First-principles data

* Al2SnO5 in Cmcm: MACE-MPA-0 (machine-learned potential) shear modulus (Hill average) 78.93 GPa, Young's modulus (Hill average) 205.6 GPa, Poisson's ratio (Hill average) 0.302, longitudinal speed of sound in a polycrystal 7.744 km/s, transverse speed of sound in a polycrystal 4.121 km/s, elastic Debye temperature 611.2 K
* LuScN2 in C2/m: PET-OMAD-S (machine-learned potential) shear modulus (Hill average) 151.1 GPa, Young's modulus (Hill average) 356.4 GPa
* KLiZrS3 in Cmcm: PET-OMAD-S+D3(BJ) (machine-learned potential) shear modulus (Hill average) 30.61 GPa, Young's modulus (Hill average) 74.17 GPa, Poisson's ratio (Hill average) 0.212, longitudinal speed of sound in a polycrystal 5.080 km/s, transverse speed of sound in a polycrystal 3.072 km/s, elastic Debye temperature 373.0 K
* delafossite AuAlO2 in R-3m: PBEsol+U+D3 shear modulus (Hill average) 60.06 GPa, Young's modulus (Hill average) 163.5 GPa, elastic constant C11 341.0 GPa, elastic constant C12 100.8 GPa, elastic constant C13 96.70 GPa
* MoWN2 in Pmm2: PET-OMat-S (machine-learned potential) shear modulus (Hill average) 133.5 GPa, Young's modulus (Hill average) 355.7 GPa, Poisson's ratio (Hill average) 0.332, longitudinal speed of sound in a polycrystal 6.532 km/s, transverse speed of sound in a polycrystal 3.275 km/s, elastic Debye temperature 503.2 K
* MoW2NbC4 in Pmm2: MACE-MPA-0 (machine-learned potential) shear modulus (Hill average) 172.8 GPa, Young's modulus (Hill average) 454.4 GPa, Poisson's ratio (Hill average) 0.315, longitudinal speed of sound in a polycrystal 7.356 km/s, transverse speed of sound in a polycrystal 3.825 km/s, elastic Debye temperature 579.7 K
* HfNbC2 in P4/mmm: PET-OMat-S (machine-learned potential) shear modulus (Hill average) 178.0 GPa, Young's modulus (Hill average) 434.2 GPa, elastic constant C11 488.5 GPa, elastic constant C12 169.8 GPa, elastic constant C13 112.0 GPa, elastic constant C33 555.4 GPa
* zinc-blende titanium carbide in F-43m: PET-OMAD-S (machine-learned potential) shear modulus (Hill average) 50.22 GPa, Young's modulus (Hill average) 136.7 GPa, elastic constant C11 208.4 GPa, elastic constant C12 140.9 GPa, elastic constant C44 65.57 GPa; vs experiment: TiC (face centered cubic, Fm-3m): shear modulus = 186 GPa; TiC (fcc, Fm-3m): Young's modulus = 470 GPa
* SnSi4C5 in I-4m2: PBEsol shear modulus (Hill average) 154.4 GPa, Young's modulus (Hill average) 369.1 GPa, elastic constant C11 446.6 GPa, elastic constant C12 30.74 GPa, elastic constant C13 130.4 GPa
* Co8GeSi7 in R3: MACE-MPA-0 (machine-learned potential) shear modulus (Hill average) 125.3 GPa, Young's modulus (Hill average) 321.2 GPa, elastic constant C11 414.9 GPa, elastic constant C12 161.8 GPa, elastic constant C13 158.9 GPa, elastic constant C33 416.5 GPa
* Cd5HgSe5Te in P3m1: Stillinger-Weber (force field) shear modulus (Hill average) 25.95 GPa, Young's modulus (Hill average) 66.44 GPa, elastic constant C11 85.44 GPa, elastic constant C12 33.57 GPa, elastic constant C13 30.73 GPa, elastic constant C33 92.38 GPa
* TlAlSb2 in P-4m2: LDA (remark: doubtful) shear modulus (Hill average) 18.85 GPa, Young's modulus (Hill average) 49.85 GPa, elastic constant C11 67.00 GPa, elastic constant C12 37.96 GPa, elastic constant C13 36.88 GPa, elastic constant C33 64.17 GPa
* Fe4Co3Pt in P4/mmm: EAM (force field) (remark: doubtful: it relaxed to a cell whose proportions differ from the given one's by over 8%) shear modulus (Hill average) 74.88 GPa, Young's modulus (Hill average) 200.6 GPa, elastic constant C11 256.5 GPa, elastic constant C12 192.2 GPa, elastic constant C13 183.8 GPa, elastic constant C33 242.3 GPa
* CoPt2Ni in Cm: EAM (force field) shear modulus (Hill average) 57.86 GPa, Young's modulus (Hill average) 159.7 GPa, Poisson's ratio (Hill average) 0.380, longitudinal speed of sound in a polycrystal 4.254 km/s, transverse speed of sound in a polycrystal 1.870 km/s, elastic Debye temperature 269.1 K
* Zr2V2GeSi in P4mm: SevenNet-l3i5 (machine-learned potential) shear modulus (Hill average) 45.81 GPa, Young's modulus (Hill average) 123.6 GPa, elastic constant C11 175.9 GPa, elastic constant C12 151.0 GPa, elastic constant C13 83.09 GPa, elastic constant C33 240.0 GPa
* NiSe (nickel selenide) in Fm-3m, at p = 3 GPa: SevenNet-0 (machine-learned potential) shear modulus (Hill average) 28.90 GPa, Young's modulus (Hill average) 79.85 GPa, elastic constant C11 199.6 GPa, elastic constant C12 68.74 GPa, elastic constant C44 15.51 GPa, Poisson's ratio (Hill average) 0.382
* YNb in P-6m2: PET-OMAD-S (machine-learned potential) shear modulus (Hill average) 13.44 GPa, Young's modulus (Hill average) 38.26 GPa, elastic constant C11 96.61 GPa, elastic constant C12 87.25 GPa, elastic constant C13 59.90 GPa, elastic constant C33 147.0 GPa
* MgCu5O6 in P3m1: MACE-MPA-0 (machine-learned potential) shear modulus (Hill average) 18.78 GPa, Young's modulus (Hill average) 53.73 GPa, elastic constant C11 163.7 GPa, elastic constant C12 134.5 GPa, elastic constant C13 102.7 GPa, elastic constant C33 156.7 GPa
* Cu2ScGaO4 in P-3m1: AM05 shear modulus (Hill average) 50.25 GPa, Young's modulus (Hill average) 135.6 GPa, elastic constant C11 211.3 GPa, elastic constant C12 78.34 GPa, elastic constant C13 104.5 GPa
* Ni3Cu3Sb2 in Pmm2: PET-OMat-S (machine-learned potential) shear modulus (Hill average) 38.70 GPa, Young's modulus (Hill average) 105.8 GPa, Poisson's ratio (Hill average) 0.367, longitudinal speed of sound in a polycrystal 4.469 km/s, transverse speed of sound in a polycrystal 2.046 km/s, elastic Debye temperature 286.9 K
* InAl2Sb3 in Imm2: r2SCAN shear modulus (Hill average) 28.91 GPa, Young's modulus (Hill average) 73.07 GPa
* Na6BiAs in P4/mmm: r2SCAN (remark: doubtful: the result may have an error that comes from the set-up or the analysis) shear modulus (Hill average) 17.60 GPa, Young's modulus (Hill average) 42.71 GPa, elastic constant C11 78.11 GPa, elastic constant C12 2.68 GPa, elastic constant C13 20.91 GPa, elastic constant C33 20.24 GPa
* GeCO4 in C2: SevenNet-0 (machine-learned potential) shear modulus (Hill average) 33.51 GPa, Young's modulus (Hill average) 84.68 GPa, Poisson's ratio (Hill average) 0.263, longitudinal speed of sound in a polycrystal 5.497 km/s, transverse speed of sound in a polycrystal 3.116 km/s, elastic Debye temperature 451.6 K
* ZrS2 (zirconium disulfide) in I-42d: MACE-MPA-0 (machine-learned potential) shear modulus (Hill average) 7.98 GPa, Young's modulus (Hill average) 19.95 GPa, elastic constant C11 22.88 GPa, elastic constant C12 1.48 GPa, elastic constant C13 12.41 GPa, elastic constant C33 32.00 GPa
* Pd2GeSi in P21/m: PET-OMat-S (machine-learned potential) shear modulus (Hill average) 45.58 GPa, Young's modulus (Hill average) 122.7 GPa, Poisson's ratio (Hill average) 0.346, longitudinal speed of sound in a polycrystal 4.858 km/s, transverse speed of sound in a polycrystal 2.359 km/s, elastic Debye temperature 313.9 K
* PbO in P4/nmm: rVV10 shear modulus (Hill average) 12.51 GPa, Young's modulus (Hill average) 33.23 GPa, elastic constant C11 66.56 GPa, elastic constant C12 64.89 GPa, elastic constant C13 19.41 GPa, elastic constant C33 24.48 GPa
* AlB2-type hafnium diboride: SevenNet-l3i5 (machine-learned potential) shear modulus (Hill average) 157.4 GPa, Young's modulus (Hill average) 391.7 GPa, elastic constant C11 484.4 GPa, elastic constant C12 174.8 GPa, elastic constant C13 130.6 GPa, elastic constant C33 464.9 GPa; vs experiment: shear modulus = 236 GPa (hexagonal, average shear modulus), Young's modulus = 500 GPa (polycrystal)
* ScInAlN3 in P3m1: PBEsol shear modulus (Hill average) 127.1 GPa, Young's modulus (Hill average) 318.1 GPa, elastic constant C11 404.9 GPa, elastic constant C12 134.2 GPa, elastic constant C13 99.75 GPa
* In2GaAlSb4 in Pm: PET-OMAD-S (machine-learned potential) shear modulus (Hill average) 21.86 GPa, Young's modulus (Hill average) 56.43 GPa
* epsilon-InSe in P-6m2: revPBE+D3 shear modulus (Hill average) 16.43 GPa, Young's modulus (Hill average) 42.37 GPa, elastic constant C11 60.75 GPa, elastic constant C12 25.13 GPa, elastic constant C13 20.45 GPa, elastic constant C33 50.32 GPa
* Zn2STe in P3m1: PBE shear modulus (Hill average) 20.71 GPa, Young's modulus (Hill average) 54.05 GPa, elastic constant C11 74.26 GPa, elastic constant C12 31.81 GPa, elastic constant C13 27.48 GPa
* Al2NbSbO8 in Cm: PBEsol shear modulus (Hill average) 75.56 GPa, Young's modulus (Hill average) 198.6 GPa, Poisson's ratio (Hill average) 0.314, longitudinal speed of sound in a polycrystal 7.750 km/s, transverse speed of sound in a polycrystal 4.032 km/s